Simulation summary

At the MGGAC level, Ta5Fe (space group Cmmm) (spins ferromagnetic) shows a density of states within about 0.4 eV of the Fermi energy of 0.993 states/eV per atom, a spin polarization P close to the Fermi level of 7.02 % and a highest spin magnetic moment among all atomic sites of 1.743 Bohr magnetons. At the PBEsol level, the Y-Fe-Al compound Y3FeAl5 (space group P-62m, #189) (remark: not the ground state) shows a Hill-averaged Poisson ratio of 0.224, a polycrystalline longitudinal sound velocity of 6.096 km s⁻¹, an aggregate shear-wave velocity VS of 3.634 km s⁻¹ and a θD^el of 443.6 K. Measurements on unstrained MgTiO3 (R-3) find a volume of 10.25 Å³/atom (diffraction). According to HSE06, geikielite (MgTiO3) (space group R-3) (-1.5% uniaxial strain along [0001]) has a V/N of 10.1 Å³ per atom. At the HSEsol level, the lanthanum yttrium indium oxide La2Y2In2O (space group I4/mmm, #139) (on the lattice of La2Sc2In2O) shows a theoretical band gap of 0.00 eV. At the PBEsol level, ZnPb2SeTe2 (space group I4/mmm, #139) (remark: without LO-TO splitting) shows a top zone-centre optical mode of 205 cm-1. At the PET-OMat-S (machine-learned potential) level, the Sc-Co-Zn compound Sc3Co4Zn (space group R-3m, #166) shows a min. optical phonon freq. at Γ (imag. as negative) of 119.2 cm-1. According to r2SCAN, Nb5Se4 (space group I4/m) (+1.5% shear strain between [001] and [100]) has a density of states within about 0.2 eV of the Fermi energy of 0.516 states/eV per atom, a total energy per atom referenced to zero strain of 1.010 meV per atom and a shear stress of 1.129 GPa. At the PBEsol level, the potassium samarium oxide KSmO2 (space group R-3m, #166) (+2.25% uniaxial strain along [11-20], other dimensions held) shows an average distance from each atom to its closest neighbor of 2.456 Å, a shortest bond length from K to its first coordination sphere of 2.801 Å and a maximum first-shell bond length around potassium of 2.830 Å.